Simulation summary

Crystal & Symmetry & observed & Theory & Bulk modulus B [GPa] \\
\hline
rock-salt SrSe & Fm-3m & bulk modulus = 45.2 GPa (powder) & PBEsol, Reuss's bound at 300 K, on the crystal relaxed again in that & 43 \\
GdVO4 & I41/amd & bulk modulus = 114.6 GPa (powder, ultrasonic measurements) & r²SCAN, Reuss's bound at 300 K & 129 \\
calcite-type cobalt carbonate & - & bulk modulus = 125 GPa (calcite structure, powder, 300 K, high-pressure energy-dispersive XRD) & HSEsol, Reuss's bound, as under hydrostatic pressure & 136 \\
chalcopyrite CuInSe2 & I-42d & bulk modulus = 48 GPa (chalcopyrite) & MS2 & 60 \\
alunite (KAl$_{3}$(SO$_{4}$)$_{2}$(OH)$_{6}$) & - & - & B3LYP, Reuss's bound, as under hydrostatic pressure & 44 \\
rock-salt calcium selenide & #225 & bulk modulus = 51 GPa (equation of state) & vdW-DF3-opt2 & 52 \\
bismuth copper oxyselenide (BiCuOSe) & #129 & bulk modulus = 83 GPa (powder, synchrotron XRD in diamond anvil cell) & DFT-r2SCAN & 86 \\
Ca2CuO3 & Immm & - & optB88-vdW, Reuss's bound, as under hydrostatic pressure & 114 \\
tetragonal TlInSe2 & I4/mcm & - & PBE0 & 25 \\
Ta2AlC MAX phase & P63/mmc & bulk modulus = 251 GPa (by compression in a diamond-anvil cell) & MS2 & 208 \\
CsCl-type cesium iodide & #221 & bulk modulus = 12.6 GPa (CsCl type, 286 K, adiabatic, from single-crystal constants, ultrasonic pulse) & r²SCAN+rVV10, Reuss's bound at 300 K & 12 \\
FeV$_{2}$O$_{4}$ & #227 & - & optB86b-vdW & 191 \\
α-tungsten monoboride & - & bulk modulus = 381 GPa (powder, radial X-ray diffraction in a diamond anvil cell to 36 GPa) & PBE0 & 375 \\
rhombohedral antimony & - & bulk modulus = 38.3 GPa (298 K, isothermal) & rev-vdW-DF2, Reuss's bound, as under hydrostatic pressure & 35 \\
α-silver gallium oxide & #166 & bulk modulus = 172 GPa (delafossite, powder, high-pressure X-ray diffraction) & r²SCAN+D4 & 165 \\
rock-salt sodium bromide & - & bulk modulus = 20 GPa (298 K) & MS2 & 23 \\
bcc iron & - & bulk modulus = 168 GPa (bcc) & PBE+D3 & 213 \\
copper(II) metaarsenite (CuAs$_{2}$O$_{4}$) & #135 & - & rVV10, Reuss's bound, as under hydrostatic pressure & 33 \\
PdCrO$_{2}$ & #166 & - & PBE+U, Reuss's bound, as under hydrostatic pressure & 157 \\
delta-aluminum oxyhydroxide & #31 & bulk modulus = 152 GPa (powder, static compression) & B3LYP & 139 \\
rock-salt hafnium carbide & #225 & bulk modulus = 241 GPa (298 K) & BLYP & 220 \\
δ-titanium nitride & - & bulk modulus = 325 GPa (cubic) & BEEF-vdW & 274 \\
rock-salt NaF & Fm-3m & bulk modulus = 46.5 GPa (rocksalt, 293 K) & r²SCANh & 56 \\
B3 aluminum arsenide & - & bulk modulus = 77 GPa (zincblende) & PBEsol, Reuss's bound at 300 K, on the crystal relaxed again in that & 71 \\